First-principles data

Q: What does r2SCAN give for ScO [Pmmn]?
A: The calculated band-gap energy is 0.00 eV.

Q: What does r²SCAN+rVV10 give for InGePS [P63mc]?
A: The calculated band-gap energy is 0.93 eV.

Task: estimate the r²SCAN+rVV10 result for Sc5Sn3O (scandium tin oxide) [P63/mcm].
Answer: calculated band-gap energy 0.00 eV

Task: estimate the QSGW result for HgTi2O5 (mercury titanium oxide) [P-1].
Answer: calculated band-gap energy 5.29 eV

Task: estimate the DD-r²SCANH with spin-orbit coupling result for Al2TeSe4 [I4/m].
Answer: calculated band-gap energy 2.24 eV

Task: estimate the r²SCAN+U result for Ti2O3 (titanium oxide) [Pbcn].
Answer: calculated band-gap energy 1.21 eV
In the lab, Ti2O3 (α, R-3c) shows a band gap of 0.1 eV (approximate value).

Task: estimate the HSEsol result for thortveitite-type In2Ge2O7 [C2/m].
Answer: calculated band-gap energy 3.97 eV
Experiment gives In2Ge2O7 (C2/m) a band gap of 4.43 eV.

Q: What does r2SCAN give for Cs2LiTaO4 [Cmc21]?
A: The calculated band-gap energy is 4.84 eV.

Q: What does r2SCAN give for pyrochlore Y2Ir2O7?
A: The calculated band-gap energy is 0.00 eV.
Experiment gives it a band gap of 0.4 eV (optical conductivity at low temperature).

Q: What does HSE06 give for Na2Cr3Hf4Si3O24 [P1]?
A: The calculated band-gap energy is 2.32 eV.

Task: estimate the r2SCAN result for Co2FeGa [Fm-3m].
Answer: calculated band-gap energy 0.00 eV
When it is measured, the band gap is 0 eV (metallic, no gap).

Task: estimate the HSE06 result for BaGe2PN5 [P212121].
Answer: calculated band-gap energy 3.83 eV

Task: estimate the HSE06 result for Li2BeSiS4 [P-42c].
Answer: calculated band-gap energy 3.56 eV

Task: estimate the r2SCAN result for Mg3Sb2 (magnesium antimonide) [I-42d].
Answer: calculated band-gap energy 1.53 eV
In the lab, Mg3Sb2 (P-3m1) shows a band gap of 0.82 eV (0 K).

Task: estimate the HSE06 result for PtSn3Se4S4 [P-3m1].
Answer: calculated band-gap energy 0.86 eV

Q: What does HSE06 give for RaTaNbSe4 (radium tantalum niobium selenide) [Pbcm]?
A: The calculated band-gap energy is 0.83 eV.

Q: What does HSE06 give for Sc3AsSe3 [I4132]?
A: The calculated band-gap energy is 0.55 eV.

Task: estimate the HSE06 result for CsZn2SnP3 [P42/mmc].
Answer: calculated band-gap energy 0.09 eV

Q: What does HSE06 give for BPH6 [R3]?
A: The calculated band-gap energy is 7.00 eV.

Task: estimate the r2SCAN result for BaCaMgTe3 (barium calcium magnesium telluride) [Pnma].
Answer: calculated band-gap energy 1.96 eV

Task: estimate the HSE06 result for AlTa3S6 (aluminum tantalum sulfide) [P6322].
Answer: calculated band-gap energy 0.20 eV

Q: What does HSE06 give for Bi2Te3 (bismuth telluride) [P-3m1]?
A: The calculated band-gap energy is 1.03 eV.
Experiment gives Bi2Te3 (rhombohedral tetradymite, R-3m) a band gap of 0.15 eV (spectroscopy).

Task: estimate the HSE06 result for Cu6Cr3RhMo4O24 [P1].
Answer: calculated band-gap energy 1.75 eV

Q: What does optB86b-vdW give for NaC4 (sodium carbide) [Immm]?
A: The calculated band-gap energy is 0.00 eV.